r2SCAN meta-GGA run on RbYCu₂Sb₂ in P3̄m1, #164 finished: calculated Eg = 0.00 eV
r2SCAN meta-GGA run on Li₂CaO₂ in P3̄m1, #164 finished: calculated Eg = 5.29 eV
DD-r2SCANH run on glaserite-type K₃NaCr₂O₈ finished: calculated Eg = 6.56 eV
r2SCAN meta-GGA run on ZnGe₅AsF in Imma, #74 finished: calculated Eg = 0.00 eV
DD-RSH-CAM with spin-orbit coupling run on CsAs₄O₆I in P6/mmm, #191 finished: calculated Eg = 4.38 eV
HSE06 hybrid DFT run on LaNBr in C2/m, #12 finished: calculated Eg = 1.28 eV
HSE06 hybrid DFT run on chalcopyrite silver aluminium telluride finished: calculated Eg = 2.12 eV; vs measured: band gap 2.2 eV (chalcopyrite)
HSE06 hybrid DFT run on ScPS₄ (scandium thiophosphate) in P1̄, #2 finished: calculated Eg = 2.73 eV
an optimally tuned hybrid run on Mg2V2O7 in P-1 finished: calculated Eg = 5.06 eV
r2SCAN+rVV10 run on K₂ZrBr₂Cl₄ in C2/m, #12 finished: calculated Eg = 3.68 eV
r2SCAN+D4 run on ScOI (scandium oxyiodide) in C2/m, #12 finished: calculated Eg = 2.31 eV
DD-r2SCANH with spin-orbit coupling run on Hg₂CdF₆ in I4/mmm, #139 finished: calculated Eg = 4.95 eV
DFT (PBEsol) run on LaPtInSn2 in P4/nmm finished: calculated Eg = 0.00 eV
r2SCAN meta-GGA run on NaCu₃TiSe₄ in P4̄3m, #215 finished: calculated Eg = 1.57 eV
HSE06 hybrid DFT run on CdBrCl in Pnma, #62 finished: calculated Eg = 3.79 eV
HSE06 hybrid DFT run on TlOCl (thallium oxychloride) in Aem2, #39 finished: calculated Eg = 1.94 eV
HSE06 hybrid DFT run on marcasite-type RuSb2 in Pnnm finished: calculated Eg = 0.49 eV; vs measured: band gap 0.29 eV (marcasite, single crystal, electrical resistivity)
GW (G₀W₀@r2SCAN) run on LiAlSe₂ (lithium aluminum selenide) in Pna2₁, #33, start: r²SCAN finished: calculated Eg = 5.01 eV; vs measured: band gap 3.6 eV (powder, optical band gap)
DFT (PBE) run on La₃Ru in Pnma, #62 finished: calculated Eg = 0.00 eV
HSE06 hybrid DFT run on Li₂OsO₅ in C2, #5 finished: calculated Eg = 2.81 eV
r2SCAN meta-GGA run on Cu6ZnSn in P-6m2 finished: calculated Eg = 0.00 eV
HSE06 hybrid DFT run on CuAlSiTe₄ in I4̄, #82 finished: calculated Eg = 1.46 eV
r2SCAN meta-GGA run on CdPt₃O₆ in Cmmm, #65 finished: calculated Eg = 0.43 eV
r2SCAN meta-GGA run on La3InC in Pm-3m finished: calculated Eg = 0.00 eV